Calculated properties

Within PBEsol, tetragonal PbWSe₄ (No. 88) (remark: without LO-TO splitting) is found to have a top optical phonon of 296 cm-1.
Ag (+3% uniaxial strain along [110]) was studied in EAM (force field), where its volume equals 17 Å³/atom. In experiments on unstrained Ag (Fm-3m), the volume is 16.87 Å³/atom (diffraction).
Within TPSS, InAu7O4 (C2/m) is found to have a mean electron mass of 0.77 m_e.
Within r2SCAN, monoclinic Na₃AgFeO₃ (No. 9) is found to have a largest spin moment on one atom of 3.550 μB.
Within MACE-MPA-0 (machine-learned potential), Hf3SiO8 (C2/m) (+2% biaxial strain in the (010) plane, other dimensions held) is found to have an energy relative to the unstrained cell of 11.15 meV/atom and a mean in-plane stress, positive in tension of 7.452 GPa.
Within LDA, TiHf2NbO8 (Cmm2) is found to have a net moment of 0.1 μB/atom.
Within PBE, Ta2NbSi6 (C222) is found to have a lattice constant a of 4.807 Å, a lattice constant b of 8.330 Å, a lattice constant c of 6.599 Å, a density of 7.834 g/cm³, a mean distance to the nearest neighbour of 2.583 Å and a shortest distance from Ta to its first shell of neighbours of 2.618 Å.
tetragonal La₂ScAlO₆ (No. 123) (at 1.5 GPa) was studied in AM05, where its calculated band gap equals 2.9 eV.
TaV3O8 (Cmmm) (+1.6% biaxial strain in the (100) plane, other dimensions held) was studied in PBE, where its largest spin moment on one atom equals 1.336 μB.
A free-standing 2D crystal of CaO was studied in PW91, where its ionization energy equals 3.5 eV.
hexagonal Cr₂CO (No. 187) was studied in SevenNet-0 (machine-learned potential), where its volume equals 10 Å³/atom.
Within PBEsol, YInGa2O6 (R32) is found to have a density of 6.705 g/cm³, a mean distance to the nearest neighbour of 2.001 Å, a lattice constant a of 5.381 Å, a lattice constant c of 13.01 Å and a mean distance from the Ga site to its 6 nearest neighbours of 1.976 Å.
rock-salt AgCl (Fm-3m) (+3% uniaxial strain along [001], other dimensions held) was studied in GFN1-xTB (tight binding), where its calculated smallest direct gap equals 3.077 eV. As measured, unstrained AgCl (Fm-3m) has a smallest direct gap of 5.15 eV.
Within MACE-MPA-0 (machine-learned potential), monoclinic NbZrO₄ (No. 7) is found to have a volume of 11 Å³/atom.
monoclinic Ti₃CoSi₄ (No. 6) was studied in MACE-MPA-0 (machine-learned potential), where its lowest optical phonon at the zone centre (negative if imaginary) equals 109.0 cm⁻¹.
marcasite-type FeP2 (Pnnm) (+4.5% biaxial strain in the (001) plane) was studied in r2SCAN (remark: doubtful), where its hole mass (harmonic mean over directions) equals 4.118 m_e.